HSEsol predicts that marcasite-type OsP2 (space group Pnnm) has a computed energy band gap of 1.48 eV. Experimentally, OsP2 (Pnnm) has an optical gap of 1.2 eV (ceramic, 298 K, diffuse reflectance).
HSEsol gives sphalerite ZnSe ((111) biaxial strain, ε = +2%) a computed energy band gap of 2.12 eV. Measurements on ZnSe (F-43m) find a band gap of 2.7 eV (p-type).
HSE06 predicts that B3 AlP has a computed energy band gap of 2.30 eV. Experiment gives it a band gap of 2.4 eV (300 K).
PBE0 predicts that tetragonal Ga2PSb (space group P-4m2) (using the Ga2PAs cell parameters) has a computed energy band gap of 1.62 eV.
r2SCAN gives cubic SrMg3O4 (space group Pm-3m) a computed energy band gap of 2.83 eV.
PBE+D3(BJ) gives tetragonal Al2PAs (space group P-4m2) a computed energy band gap of 1.21 eV.
HSE06@PBE predicts that cubic InAl3P4 (space group P-43m) (using the InAl3As4 cell parameters) has a computed energy band gap of 2.41 eV.
GW (G0W0 from PBE) predicts that hexagonal LiI has a computed energy band gap of 6.29 eV. When LiI (P63mc) is measured, the optical gap is 6.12 eV (film, exciton spectrum).
PBE0@PBE gives defect chalcopyrite CdGa2Se4 (space group I-4) (using the CdAl2Se4 cell parameters) a computed energy band gap of 2.97 eV. As measured, unstrained CdGa2Se4 (I-4) has a band gap of 2.43 eV (single crystal, photoelectric measurements).
PBE0 gives rock-salt PbSe ((111) biaxial strain, ε = -1%) a computed energy band gap of 1.16 eV. As measured, unstrained PbSe (halite, Fm-3m) has a band gap of 0.27 eV.
PBE0 predicts that zinc-blende CdTe (space group F-43m) has a computed energy band gap of 2.25 eV. Experimentally, CdTe (F-43m) has a band gap of 1.49 eV (zincblende, 298 K, direct).
GW (G0W0 from PBE) predicts that CaAlSiH (space group P3m1) (-3% biaxial strain in the (0001) plane) has a computed energy band gap of 0.93 eV.
PBEsol predicts that tetragonal AlBP2 (space group P-4m2) (using the GaBP2 cell parameters) has a computed energy band gap of 0.50 eV.
r2SCAN predicts that wurtzite ZnO has a computed energy band gap of 1.22 eV. Experimentally, it has a band gap of 3.37 eV (300 K).
rVV10 gives zinc-blende AlAs (space group F-43m) a computed energy band gap of 1.51 eV. Experimentally, it has a band gap of 2.16 eV (approximate).
r2SCAN gives rhombohedral YTlSe2 (space group R-3m) a computed energy band gap of 1.58 eV.
HSEsol gives anatase TiO2 (space group I41/amd) (at 4.5 GPa) a computed energy band gap of 3.48 eV. When TiO2 (anatase, I41/amd) at ambient pressure is measured, the band gap is 3.2 eV (bulk).
PBEsol predicts that TiNbCN (space group R3m) has a computed energy band gap of 0.00 eV.
GW (G0W0 from PBEsol) gives wurtzite CdSe a computed energy band gap of 1.27 eV. Measurements on it find a band gap of 1.7 eV (hexagonal).
HSE06@PBE predicts that orthorhombic BAl2P3 (space group Imm2) has a computed energy band gap of 1.55 eV.
HSE06 predicts that beta-HgS has a computed energy band gap of 0.46 eV. In the lab, HgS (F-43m) shows an optical gap of 0.54 eV (film, absorption edge from transmission and reflection).
LDA gives tetragonal RuOsAl2 (space group P4/mmm) a computed energy band gap of 0.00 eV.
HSE06@PBE gives cubic Rb2Se a computed energy band gap of 2.71 eV.
HSE06@PBE gives tetragonal Li2CaPbO4 (space group I-42m) a computed energy band gap of 3.08 eV.
r2SCAN predicts that tetragonal TiTaNb2C4 (space group P4/mmm) has a computed energy band gap of 0.00 eV.
GW (G0W0 from PBE) predicts that niningerite (MgS) ([001] axis strained uniaxially by +3%) has a computed energy band gap of 4.04 eV.
PBEsol gives trigonal MgZnSe2 (space group P3m1) a computed energy band gap of 1.58 eV.
LDA gives trigonal AlBNP (space group P3m1) a computed energy band gap of 1.11 eV.
GW (G0W0 from PBEsol) gives InAlN2 (space group P3m1) (-2.4% biaxial strain in the (10-10) plane) a computed energy band gap of 2.00 eV. Experiment gives Al0.5In0.5N (alloy, wurtzite, P63mc) an optical gap of 2.56 eV (film, sputtered on sapphire, degenerate n-type 10^20-10^21 cm-3, Burstein-Moss shifted).
PBE gives AlB3N4 (space group P-43m) a computed energy band gap of 3.60 eV.
HSE06 gives ScGaN2 (space group P3m1) (on the lattice of ScInN2) a computed energy band gap of 2.47 eV.
HSE06@PBE predicts that tetragonal GaAlAs2 (space group P-4m2) has a computed energy band gap of 1.88 eV.